formula & symmetry & system & method & remark & result & experimental value \\
\hline
HfSiC$_2$ & P6$_3$mc & - & TPSS & - & volume 13.2 Å³ per atom & - \\
BiSbGeO$_5$ & Cm & +2.4% uniaxial deformation along [001] & r2SCAN+SOC & - & volume 14.8 Å³ per atom & - \\
Ca$_2$AuB & R3m & - & r2SCAN meta-GGA & - & formation energy -0.18 eV per atom & - \\
Al3Ga2Sb2As3 & Cm & +1% biaxial strain in the (001) plane, other dimensions held & HSE06 hybrid DFT & - & calculated band gap 1.52 eV & - \\
LiInC & F$\bar{4}$3m & - & DFT (PBEsol) & - & formation energy 0.40 eV per atom & - \\
chalcopyrite silver gallium ditelluride & - & - & HSE06 hybrid DFT & - & density 5.817 g/cm³; mean distance to the nearest neighbour 2.681 Å; lattice constant a 6.381 Å; lattice constant c 12.14 Å; mean distance from Te to its 4 nearest neighbours 2.721 Å & density = 6.05 g/cm³ (chalcopyrite, X-ray), a = 6.301, c = 11.96 Å (chalcopyrite, 298 K) \\
Sr$_4$IrAu & P4/mmm & - & HSEsol & - & calculated band gap 0.00 eV & - \\
ScGaCo$_2$ & I4/mmm & - & HSE06 hybrid DFT & - & calculated band gap 0.00 eV & - \\
BaFBr & Pnma & - & r2SCAN+D3(BJ) & - & lowest optical phonon at the zone centre (negative if imaginary) 15.46 cm⁻¹; mean electronic relative permittivity 2.631; long-wavelength refractive index (mean over directions) 1.622 & BaFBr (P4/nmm): refractive index = 1.724 (powder, at 589 nm, along c, grain immersion in white light) \\
ordered CdS$_{0.75}$Te$_{0.25}$ & P$\bar{4}$m2 & - & PBEsol+D3 & doubtful & hole mass (harmonic mean over directions) 0.247 m_e & - \\
Nb2WMo & Fm-3m & - & DFT (PBEsol) & without LO-TO splitting & highest zone-center phonon frequency 249 cm⁻¹ & - \\
Hf$_3$TaSe$_6$Te$_2$ & P2/m & - & r2SCAN+D3(BJ) & - & density of states within about 0.4 eV of the Fermi level 0.282 states/eV per atom & - \\
tetragonal SrCuO$_2$ & - & +2.4% uniaxial deformation along [110] & HISS & - & calculated band gap 0.00 eV & unstrained SrCuO2 (phase not stated): optical gap = 1.8 eV (charge-transfer gap) \\
SiO2 & C2221 & - & r2SCAN meta-GGA & - & lattice constant a 4.942 Å; lattice constant b 8.844 Å; lattice constant c 8.207 Å; density 2.225 g/cm³; mean distance to the nearest neighbour 1.607 Å; shortest distance from O to its first shell of neighbours 1.602 Å & a = 5.034, b = 8.755, c = 8.212 Å (diffraction, on the paper's own axes), density = 2.26 g/cm³ (α-tridymite) \\
MnTlSn & I4mm & - & DFT-LDA & - & formation energy 0.39 eV per atom & - \\
Ag$_8$SF$_6$ & R$\bar{3}$ & - & HSE06 hybrid DFT & without LO-TO splitting & highest zone-center phonon frequency 323 cm⁻¹ & - \\